Q: What does r2SCAN+D3(BJ)-ATM give for orthorhombic LaIr2Al3(110) in Cmcm (18.5 Å slab)?
A: The near-Fermi-level density of states (DOS, window half-width ≈ 0.2 eV) is 0.477 states/eV per atom.

Q: What does HISS give for an ultrathin sheet of rhombohedral CrS2 in R3m (2-layer-thick film)?
A: The VBM depth below vacuum is 6.48 eV.

Q: What does HSE06 hybrid DFT give for a neutral vacant gold site (6-fold site) in orthorhombic SrAu3Sn3 in Pmmn (vs. pure elements, 28 atoms/cell) (remark: doubtful: it includes the strain energy of another functional's geometry)?
A: The ΔEf is 0.72 eV.

Task: estimate the DD-r2SCANH result for a neutral K vacancy in Rb3KAu2Sb2 in Pm (32-atom cell) (remark: doubtful: the k-mesh, or the interpolation on it, may be too coarse).
Answer: calculated max. energy gap near EF 1.419 eV

Q: What does r2SCAN meta-GGA give for cubic CrIr3 in Pm-3m?
A: The near-Fermi-level density of states (DOS, window half-width ≈ 0.2 eV) is 0.671 states/eV per atom, the average vF is 5.907 10⁵ m/s, the spin polarisation of the electronic states near the Fermi level is 40.56 % and the largest local magnetic moment (spin contribution) is 2.478 μ_B.

Task: estimate the DFT (PBEsol) result for hexagonal KTl in P63/mmc.
Answer: atomic volume 38.2 Å³ per atom

Q: What does GAM give for cobalt incorporated on the rhodium sublattice in orthorhombic NbRhSi in Pnma (1 in every 8 substituted)?
A: The near-Fermi-level density of states (DOS, window half-width ≈ 0.4 eV) is 0.457 states/eV per atom.

Task: estimate the HSE06 hybrid DFT result for the neutral nitrogen interstitial in rhombohedral LaY4Se5 in R-3m (vs. pure elements, 30 atoms/cell) (remark: doubtful: it includes the strain energy of another functional's geometry).
Answer: ΔEf -1.19 eV

Q: What does DFT (PBEsol) give for the (110) surface of Cs2LiFeCl6 in Fm-3m (14.1 Å film) (remark: not the ground state)?
A: The total magnetic moment per atom is 0.50 μ_B/atom.

Q: What does N12-SX give for monoclinic BaScAuSe3 in P21/m?
A: The calculated Eg is 0.93 eV.

Task: estimate the r2SCAN meta-GGA result for titanium incorporated on the yttrium sublattice (3-fold site) in hexagonal Y3InN2 in P63/mmc (1 in every 18 substituted).
Answer: substitution energy E_sub 0.56 eV

Task: estimate the HSE12 result for Zn3V2O8 in Cmce.
Answer: calculated max. energy gap near EF 5.074 eV and calculated ε(lowest unoccupied) − ε(highest occupied) 5.074 eV
Experiment gives it a band gap of 2.96 eV (powder, UV-vis absorption edge with integrating sphere).

Task: estimate the DFT (PBEsol) result for Cu substituting for Rh in MoIr2Rh in Cmcm (1 in 8).
Answer: near-Fermi-level density of states (DOS, window half-width ≈ 0.4 eV) 0.702 states/eV per atom

Task: estimate the HSE06 hybrid DFT result for a neutral vacant sulfur site (site 1 of 2) in monoclinic ordered La3AsSe0.5S1.5 in C2/m (periodic cell with 36 atoms).
Answer: near-Fermi-level density of states (DOS, window half-width ≈ 0.4 eV) 0.381 states/eV per atom

Q: What does r2SCAN meta-GGA give for a neutral vacant ruthenium site (next to 1 Ag, 7 Al, 2 Co and 4 Ru) in monoclinic Ru3CoAgAl5 in Cm (periodic cell with 30 atoms)?
A: The mean outward displacement of first-shell atoms from the defect site is -0.039 angstrom and the maximum host-atom displacement is 0.317 angstrom.

Q: What does PET-OMAD-S (machine-learned potential) give for orthorhombic ordered Hf0.75Ti0.25TaSi in Amm2?
A: The polycrystalline shear modulus in the Voigt-Reuss-Hill approximation is 46.97 GPa, the polycrystalline Young's modulus (Hill) is 128.4 GPa, the highest zone-center phonon frequency of the computed cell is 365.7 cm⁻¹, the mixing energy relative to TiTaSi and HfTaSi in the I4/mmm structure is 7.186 meV/atom, the νH is 0.366 and the longitudinal acoustic velocity (polycrystalline average) is 4.411 km/s.